With r2SCAN+rVV10, we obtain for tetragonal Cs2AuCl in P4/mmm, no. 123 a volume of 35.5 Å³/atom.
With r2SCAN+rVV10, we obtain for rhombohedral Ra2ThP2 in R-3m, no. 166 a volume of 38.3 Å³/atom.
With HSEsol, we obtain for elpasolite Cs2NaSbCl6 a volume of 30.9 Å³/atom.
Calculations on Ca3FeRhO6 in R-3c with r²SCAN yield a volume of 11.8 Å³/atom. When it is measured, the volume is 11.94 Å³/atom (diffraction).
Calculations on BaRh2As2 in P3221 with r²SCAN yield a volume of 21.7 Å³/atom.
With r²SCAN, we obtain for monoclinic Y2MgF8 in C2/m, no. 12 a volume of 12.9 Å³/atom.
With PBE, we obtain for cubic Cs2PdI6 in Fm-3m, no. 225 a volume of 44.5 Å³/atom.
With PBE, we obtain for Mg2Be3F10 in Pmm2 a volume of 24.1 Å³/atom.
Calculations on BaLu2Se4 in Cmcm with r²SCAN yield a volume of 27.9 Å³/atom. Measurements on BaLu2Se4 (Pnma) find a volume of 27.54 Å³/atom (293 K, diffraction).
With r²SCAN, we obtain for monoclinic Sb2Te2O11 in C2/c, no. 15 a volume of 11.5 Å³/atom.
Calculations on RbFeF3 in C2/m with r2SCAN+rVV10 yield a volume of 14.8 Å³/atom.
With r²SCAN, we obtain for orthorhombic BeB2C2 in Pbcm, no. 57 a volume of 7.8 Å³/atom.
With r2SCAN+rVV10, we obtain for LiLaI2 in P63/mmc a volume of 29.9 Å³/atom.
Calculations on triclinic Cr2B2O5 in P-1, no. 2 with r2SCAN+U yield a volume of 10.4 Å³/atom.
Calculations on hexagonal TlVBr3 in P6_3/mmc, no. 194 with r2SCAN+rVV10 yield a volume of 28.0 Å³/atom.
Calculations on triclinic Mg2Zr5O12 in P-1, no. 2 with PBE yield a volume of 12.0 Å³/atom.
Calculations on tetragonal PuZn2Al2 in I4/mmm, no. 139 with PBE yield a volume of 19.0 Å³/atom.
With r2SCAN+rVV10, we obtain for BiPdO2Cl in P4mm a volume of 19.0 Å³/atom.
With r2SCAN+U, we obtain for orthorhombic NaCuMnO4 in Imma, no. 74 a volume of 10.8 Å³/atom.
With r²SCAN, we obtain for tetragonal GdZnCl5 in P4/n, no. 85 a volume of 27.4 Å³/atom.
With r2SCAN+U, we obtain for monoclinic Co3TiO5 in C2, no. 5 a volume of 10.3 Å³/atom.
Calculations on orthorhombic Sr2Ni2GeP in Pnma, no. 62 with r2SCAN+rVV10 yield a volume of 20.8 Å³/atom.
Calculations on Cs2HgTcBr6 in Fm-3m with r²SCAN yield a volume of 37.4 Å³/atom.
Calculations on cubic Y2HgS4 in Fd-3m, no. 227 with r²SCAN yield a volume of 25.6 Å³/atom.
Calculations on trigonal Sb2O3 in P-3m1, no. 164 with PBE yield a volume of 25.4 Å³/atom. Experimentally, Sb2O3 (Fd-3m) has a volume of 17.17 Å³/atom (diffraction).
Calculations on HgSe in I4 with r²SCAN yield a volume of 38.8 Å³/atom. Experimentally, HgSe (F-43m) has a volume of 28.07 Å³/atom (diffraction).
Calculations on tetragonal Li3Ru2ZnP3 in P4/nmm, no. 129 with r²SCAN yield a volume of 15.6 Å³/atom.
Calculations on cubic NaTl2RhF6 in Fm-3m, no. 225 with r²SCAN yield a volume of 15.3 Å³/atom. Experimentally, it has a volume of 15.49 Å³/atom (diffraction).
With PBE, we obtain for MoS3 in Im-3 a volume of 18.6 Å³/atom.
Calculations on orthorhombic NaOH in P2_12_12_1, no. 19 with PBE yield a volume of 11.8 Å³/atom. In the lab, NaOH (P21/m) shows a volume of 10.98 Å³/atom (diffraction).
Calculations on TlMo2F7 in Fm-3m with HSE06 yield a volume of 14.0 Å³/atom.
Calculations on rhombohedral LiFe4GaO8 in R3m, no. 160 with r²SCAN yield a volume of 10.2 Å³/atom.